{"compound": "SmCuO3", "space_group": "Pnma", "method": "r2SCAN+U with the gap of HSE06, with independent particles", "extinction coefficient k of the film at 365 nm": 1.33, "real part of the film's complex refractive index at 365 nm": 2.40}
{"compound": "thortveitite (Sc2Si2O7)", "space_group": "C2/m", "system": "temperature: 300", "experiment": "thermal conductivity = 9.3 W/(m K) (polycrystal, 295 K, steady-state thermoreflectance)", "method": "DFT (r2SCAN)", "lattice thermal conductivity along the most conductive direction at room temperature (BTE, r2SCAN) [W m⁻¹ K⁻¹]": 11.85, "isotopically pure average lattice thermal conductivity at room temperature (r2SCAN, BTE) [W m⁻¹ K⁻¹]": 10.57, "four-phonon contribution to the total scattering rate of heat-carrying phonons at room temperature (BTE, r2SCAN) [%]": 10.9, "phonon mean free path at 50% cumulative lattice thermal conductivity at room temperature (BTE, r2SCAN) [nm]": 48.6, "BTE-calculated LTC along the a axis at room temperature using r2SCAN [W m⁻¹ K⁻¹]": 10.34, "phonon thermal conductivity along b at room temperature from r²SCAN Boltzmann transport calculations [W m⁻¹ K⁻¹]": 9.48}
{"compound": "Ca4Tm9H4O8F15", "space_group": "P21/m", "method": "DFT (r2SCAN)", "pressure coefficient of the highest zone-center phonon frequency [cm⁻¹ per GPa]": 41.06, "mode Grüneisen parameter of the highest-frequency zone-center phonon": 2.78, "pressure coefficient of the highest-frequency Raman-active mode [cm⁻¹ per GPa]": 44.71, "γ_min for Γ-point modes with ω > 50 cm⁻¹": -2.86, "bulk modulus B under hydrostatic conditions [GPa]": 115, "maximum zone-center phonon frequency without the nonanalytic correction [1/cm]": 1693}
{"compound": "Fe5Ge6Te6", "space_group": "P-3m1", "system": "j: 1.15, double counting: fixed, bands: r2scan, kelvin: 600", "method": "r2SCAN+DMFT at 600 K with J = 1.15 eV and a fixed double counting", "relative resistivity variation (assumed scattering rate 1/τ → 0.1/τ) [%]": 37, "DMFT-calculated S²/ρ in the PM phase at 600 K [μW/(cm K²)]": 0.8, "κ_e(600 K) from paramagnetic DMFT [W m⁻¹ K⁻¹]": 4.0}
{"compound": "ThFe4Sb12(310) surface", "space_group": "Im-3", "system": "nonmagnetic calculation", "method": "DFT (r2SCAN)", "remark": "may be polar", "E_surf [J/m2]": 1.08}
{"compound": "CuAl2Si2As5", "space_group": "C2", "method": "DFT (r2SCAN)", "decomposition energy ΔE_d (compound minus competing phases) [meV atom⁻¹]": 31, "energy of cohesion [eV atom⁻¹]": 3.77}
{"compound": "LiPd3H4", "space_group": "Cccm", "system": "(101) surface", "method": "DFT (r2SCAN)", "E_surf [J/m2]": 0.78}
{"compound": "HgBeTe2", "space_group": "I-42d", "system": "carriers: both", "method": "HSE06 with spin-orbit coupling where it matters, averaged at 300 K", "average effective mass of holes with the HSE06 hybrid functional [m₀]": 0.45}
{"compound": "CsNi2P2", "space_group": "C2/m", "method": "DFT (r2SCAN)", "modulus of elasticity in shear [GPa]": 27, "Young's modulus E [GPa]": 70}
{"compound": "Cs2KFeF6", "space_group": "Fm-3m", "system": "(100) surface", "method": "DFT (r2SCAN)", "E_surf [J/m2]": 0.39}
{"compound": "Bi8Zr3Ti5O28(010) surface", "space_group": "P1", "method": "DFT (r2SCAN)", "E_surf [J/m2]": 0.93}
{"compound": "Sc4Mo5C9", "space_group": "P-6m2", "method": "DFT (r2SCAN)", "heat of formation [eV atom⁻¹]": -0.41}